Computed values

PET-OMat-S (machine-learned potential) predicts that ilmenite LN (+1% biaxial strain parallel to (0001)) has a V/N of 11.8 Å³ per atom. Experimentally, unstrained LiNbO3 (R-3) has a volume of 11.26 Å³/atom (diffraction). r2SCAN+SOC predicts that La2Ge2Se (R-3m) (at 4 GPa) has a V/N of 24.7 Å³ per atom.